When neutral antisite Si on the Ge sublattice (site 5 of 6) in Ge5Si (R3) (Ge-rich environment, 24 atoms per supercell) is calculated with PBE (remark: doubtful), the defect formation energy is -0.13 eV.

We ran PBEsol on the (110) face of TiNbRu2 (Fm-3m) (4.4 Å thick film) and found that its mean distance to the nearest neighbour is 2.535 Å, its distance between the film's outermost nuclei is 2.181 Å and its shortest distance between two atoms is 2.533 Å.

When the (100) face of Ag2Ti2SiGe (Pmn2_1) (3.8 Å thick film) is calculated with LDA, the work function is 4.43 eV.

When Sb substituting for Ta in TaMoS2Se2 (P3m1) (1 in 4) is calculated with PET-OMAD-S (machine-learned potential) (remark: doubtful: it includes the strain energy of another functional's geometry), the substitution energy is 4.37 eV.

When the (100) face of Li3AgCl3Br (I4mm) (12.9 Å thick film) is calculated with PBE, the calculated band gap is 2.59 eV.

We ran PBEsol on an atomically thin sheet of HfSSe (P3m1) (4-layer-thick film) and found that its calculated band gap is 0.50 eV.

When CdPb (P-6m2) is calculated with PBEsol, the calculated band gap is 0.00 eV.

When KBa3 (P63/mmc) is calculated with r²SCAN, the volume is 69.3 Å³/atom.

When Hf2Zr4CN5 (C2/m) is calculated with SCAN, the density of states within about 0.4 eV of the Fermi level is 0.286 states/eV per atom.

When the (001) face of scheelite LuVO4 (8.2 Å thick film) is calculated with PBE, the electron affinity is 4.82 eV.

We ran SevenNet-0 (machine-learned potential) on WC-type NbN and found that its volume is 11.1 Å³/atom. Experimentally, it has a volume of 10.44 Å³/atom (diffraction).

When a Bi dopant on a vanadium site in rutile VO2 (25% Bi doping) is calculated with PBE+U, the density of states within about 0.4 eV of the Fermi level is 0.160 states/eV per atom, the spin polarisation near the Fermi level is 14.94 %, the net spin moment of the cell is 2.828 μB and the largest spin moment on one atom is 1.038 μB.

When the (110) face of AlSb (F-43m) (13.2 Å thick film) is calculated with PBEsol, the electron affinity is 4.21 eV. When it is measured, the electron affinity is 3.65 eV (single crystal, (110) face, photoelectric threshold minus gap).

We ran PBE on the (010) face of MgCu2TiO4 (C2/m) (6.1 Å thick film) and found that its ionization energy is 4.78 eV.

When an atomically thin sheet of BiSbTe3 is calculated with PBE, the lattice constant a is 4.359 Å, the lattice constant b is 7.566 Å and the height between the outermost atoms is 7.497 Å.

When an O dopant on a P site in Al2NP (C222) (at a (110) biaxial strain of +0.8% (ordered structure's axes), site fraction 1/8) is calculated with r²SCAN, the density of states within about 0.4 eV of the Fermi level is 0.066 states/eV per atom.

When a Cl dopant on a N site in delta-TiN (site fraction 1/16) is calculated with PBEsol, the substitution energy is 4.03 eV.

We ran r²SCAN on Ba substituting for K (10-fold site) in K4HgP2 (R-3m) (1 in 16) (remark: doubtful) and found that its substitution energy is -0.39 eV.

We ran r²SCAN on In substituting for Nb (site 2 of 2) in Nb2WMoS8 (Pmm2) (1 in 4) (remark: doubtful: it includes the strain energy of another functional's geometry) and found that its substitution energy is 4.15 eV.

When the (11-20) surface of NiAl6 (R-3m) (5.6 Å film) is calculated with LDA, the density of states within about 0.2 eV of the Fermi level is 0.399 states/eV per atom.

We ran PBE0@PBE on the (11-20) face of norsethite BaMgC2O6 (R-3m) (5.0 Å thick film) and found that its ionization energy is 8.25 eV.

When Mn4Sb3As (P-6m2) is calculated with r²SCAN (remark: doubtful: it includes the strain energy of another functional's geometry), the energy of formation is -0.26 eV/atom.

When a S dopant on a N site (site 2 of 4) in Ge3Si3N8 (C2) (site fraction 1/16) is calculated with PBEsol, the calculated widest gap near the Fermi level is 2.015 eV and the calculated gap between filled and empty levels is 0.000 eV.

When Ni2SiO4 (Fd-3m) is calculated with r²SCAN, the largest spin moment on one atom is 1.660 μB. When Ni2SiO4 (Pnma) is measured, the ordered moment is 2.03 μB (for Ni, 2 K, neutron powder diffraction).

We ran PET-MAD-S 1.6 (machine-learned potential) on a Br dopant on a Se site in WMoSeTe3 (P3m1) (site fraction 1/4) (remark: doubtful: it includes the strain energy of another functional's geometry) and found that its substitution energy is 0.74 eV.

We ran r²SCAN on the (110) face of MnFeB8 (P2/m) (10.0 Å thick film) (remark: doubtful) and found that its calculated band gap is 0.00 eV.

When Cd3S2Se (P3m1) is calculated with PBE+D3(BJ), the calculated smallest direct gap is 0.648 eV.

When In substituting for Si (next to 3 Ge and 1 Si) in GeSi3 (R3m) (under +1.5% of biaxial strain in the (0001) plane ({111} on the underlying cubic axes), 1 in 21) is calculated with PBE, the lattice constant a is 3.978 Å, the lattice constant c is 19.34 Å, the mean distance from the doped site to its 4 nearest neighbours is 2.591 Å and the change in volume per atom is 1.327 %.

We ran PBEsol on AuCd (R-3m) and found that its density of states within about 0.2 eV of the Fermi level is 0.304 states/eV per atom and its mean Fermi velocity is 12.01 10⁵ m/s.

We ran PBE on a Cd dopant on an In site in ε-Au3In (25% Cd doping) and found that its density of states within about 0.4 eV of the Fermi level is 0.313 states/eV per atom.

When the (001) face of diamond-cubic Ge (Fd-3m) (slab thickness 8.5 Å, H-passivated) is calculated with PBEsol, the ionization energy is 4.79 eV.

We ran HSE06@PBE on the (010) face of Ge2N2O (Cmc2_1) (11.7 Å thick film) and found that its electron affinity is 4.53 eV.